Calculated properties

Tl(BF4)F2 [P21/c] by G0W0 from r2SCAN → calculated E_g^G₀W₀ 5.05 eV
TiZnSb2O6 [R3] by G0W0 from r2SCAN → calculated E_g^G₀W₀ 4.08 eV
InZnIO6 [P321] by G0W0 from r2SCAN → calculated E_g^G₀W₀ 3.48 eV
CdAs2O6 [P-31m] by G0W0 from r2SCAN → calculated E_g^G₀W₀ 4.92 eV
ScKSeS [P3m1] by G0W0 from r2SCAN → calculated E_g^G₀W₀ 3.21 eV
Cd3HgLi8Cl16 [Pm] by G0W0 from r2SCAN → calculated E_g^G₀W₀ 4.96 eV
2H-CdI2 [P-3m1] by G0W0 from r2SCAN → calculated E_g^G₀W₀ 3.89 eV [measured: band gap 3.48 eV (an indirect gap, at 77 K, by optical absorption, on a single crystal)]
rhombohedral YOF by G0W0 from r2SCAN → calculated E_g^G₀W₀ 7.64 eV [measured: band gap 7.2 eV (powder)]